compound	symmetry	system	theory	remark	result	experimental value
monoclinic InAlGa2TeSe3	Cm	under biaxial strain of -0.8% in the (100) plane	B1WC	-	computed lowest direct bandgap 1.604 eV	-
GdScO3	Pnma	-	SevenNet-l3i5 (machine-learned potential)	-	cell volume per atom 12.8 Å³ per atom	volume 12.47 Å³/atom (diffraction)
orthorhombic ordered In0.25Al0.75N	Amm2	-0.8% uniaxial deformation along [100]	PBEsol on HSE06 bands with spin–orbit coupling	-	directionally averaged electron mobility at room temperature 1028 cm²/Vs; electron mobility μ_e in the loading direction at room temperature 932.3 cm²/Vs; μ_n (⊥ stress, avg., 300 K) 1076 cm²/Vs; orientation-averaged mobility of holes at room temperature 77.19 cm²/Vs; hole mobility parallel to the applied stress at room temperature 174.2 cm²/Vs; average μ_h normal to the stress axis at room temperature 28.66 cm²/Vs	-
cubic MgYNiCu	F-43m	-	PBEsol	-	ρ(300 K) 20.5 uOhm cm	-
skutterudite IrSb3	-	under biaxial strain of -1.6% in the (111) plane	PBEsol	-	computed E_gap 0.20 eV	-
cubic Ti6PtSn	Pm-3	-	PET-MAD-S 1.6 (machine-learned potential)	-	E_f -0.48 eV/atom	-
tetragonal YNi2In4	I4/mmm	-	HSE06	-	E_f -0.13 eV/atom	-
orthorhombic LiLa2O3H	Immm	-	HSE06+BSE	doubtful	ground-state direct-exciton binding energy 0.407 eV; real part of the complex refractive index at 589 nm with excitonic effects 2.261	-